First-principles data

crystal	symmetry	case	functional	calculated smallest direct gap [eV]	experimental value
tetragonal ordered Sc₀.₅In₀.₂₅Al₀.₂₅N	I4̄m2	+0.8% biaxial strain parallel to (100)	PBE0	3.538	-
rock-salt MgO	-	-	DFT-PBE	4.489	band gap 7.8 eV (direct)
monoclinic Al₃Ga₂InAs₆	Cm	-1% biaxial strain parallel to (001)	revPBE+D3(BJ)	0.763	-
trigonal ordered SnS₁.₂₅Se₀.₇₅	P3m1	+1.6% biaxial strain parallel to (0001)	PBE+D3(BJ)	0.951	unstrained SnS1.25Se0.75 (alloy, P-3m1): optical gap 1.71 eV (300 K, piezoreflectance)
tetragonal InLiO₂	-	+3.6% biaxial (001) strain at constant perpendicular cell length	HSE06@PBE	3.650	-
trigonal SiC	P3m1	-	DFT (LDA)	2.812	SiC (cubic, F-43m): smallest direct gap 6.0 eV (300 K)
tetragonal ordered MgS₀.₅Se₀.₅	P4̄m2	+1% uniaxial deformation along [110]	GW (G0W0 from PBE)	4.337	-
GeWO5	I4mm	-	rSCAN	2.640	-